First-principles data

Within DFT (PBE), a neutral vacancy on the Se sublattice (V_Se) (next to 1 Bi and 5 Sb) in a sheet of BiSb3Se2Te4 (20-atom host supercell) is found to have an IP of 4.44 eV.
An ultrathin sheet of NbS2Cl2 (space group C2/m, #12) (1-layer slab) was studied in PBE+D3(BJ), where its IP equals 5.64 eV.
Within optB86b-vdW, an ultrathin sheet of WSSe (space group R3m, #160) (3-layer) (remark: doubtful) is found to have an IP of 5.78 eV.
Within DFT (PBEsol), ordered Sn0.5Ge0.5 (010) (space group Imm2, #44) (d_slab = 13.1 Å, hydrogen termination) is found to have an IP of 4.23 eV.
Within DFT (PBE), ZnSnO3 (001) (space group C2/m, #12) (t_film = 6.0 Å) is found to have an IP of 7.53 eV.
Within DFT (PBE), Sn3CGe2 (11-20) (space group P3m1, #156) (t_film = 4.1 Å) is found to have an IP of 4.47 eV.
PbSi2C3 (100) (space group Imm2, #44) (t_film = 6.5 Å) was studied in hybrid DFT (HSE06), where its IP equals 5.53 eV.
An ultrathin sheet of Si3H (Cl-terminated in place of the outermost H) was studied in DFT (r2SCAN), where its IP equals 5.97 eV.
Within DFT (PBEsol), Mg2ZnS3 (11-20) (space group P-3m1, #164) (t_film = 7.3 Å) is found to have an IP of 5.30 eV.
zinc-blende ZnS (110) (space group F-43m, #216) (t_film = 7.6 Å) was studied in hybrid DFT (HSE06), where its IP equals 6.76 eV. Measurements on the (110) surface of ZnS (F-43m) find an ionisation energy of 7.5 eV ((110) face, photoemission).
Within rev-vdW-DF2, an ultrathin sheet of α-SnSe (4-layer) is found to have an IP of 4.56 eV. Experiment gives SnSe (orthorhombic (GeS-type, Pnma)) an ionisation energy of 4.92 eV ((100) face, XPS secondary cut-off).
GaAs (110) (t_film = 10.2 Å) was studied in DFT (PBE), where its IP equals 4.93 eV. As measured, the (110) surface of GaAs (F-43m) has an ionisation energy of 5.5 eV (zinc blende, single crystal, (110) face, cleaved in UHV).
Within optB86b-vdW, a (001) film of PbS (about 12 Å thick) is found to have an IP of 4.45 eV.
Within DFT (PBE), Ga2Al3NP4 (010) (space group Cm, #8) (t_film = 5.6 Å) is found to have an IP of 5.58 eV.
Within r²SCAN+rVV10, hexagonal-diamond Ge (10-10) (d_slab = 10.4 Å, hydrogen termination) is found to have an IP of 4.45 eV.
Within DFT-LDA, ordered Si0.5Ge0.25Sn0.25 (11-20) (space group P3m1, #156) (d_slab = 8.1 Å, hydrogen termination) is found to have an IP of 4.70 eV.
The (110) surface of half-Heusler ScPdSb (space group F-43m) (11.1 Å film) was studied in hybrid DFT (HSE06), where its IP equals 3.95 eV.
The (001) surface of rock-salt RbF (space group Fm-3m) (11.5 Å film) was studied in DFT (r2SCAN), where its IP equals 6.04 eV.
Within DFT (PBE), a (110) thin film of InP (approx. thickness 12 Å, N instead of the outermost P) is found to have an IP of 4.54 eV.
Within DFT (PBE), NaCl (001) (t_film = 8.4 Å) is found to have an IP of 6.73 eV. In the lab, NaCl (Fm-3m) shows an ionisation energy of 8.54 eV (photoelectric threshold).
ordered Hf0.5Ti0.5O2 (100) (space group P2_1, #4) (t_film = 9.7 Å) was studied in DFT (PBEsol), where its IP equals 7.31 eV.
The (010) surface of lautite (CuAsS) (space group Pnma) (5.7 Å film) was studied in DFT (r2SCAN), where its IP equals 5.11 eV.
Within DFT (PBE), a (110) thin film of AlP (~12 Å thick) is found to have an IP of 5.73 eV.
ZrGeTe4 (110) (space group Cmc2_1, #36) (t_film = 7.7 Å) was studied in PBE0@PBE, where its IP equals 5.38 eV.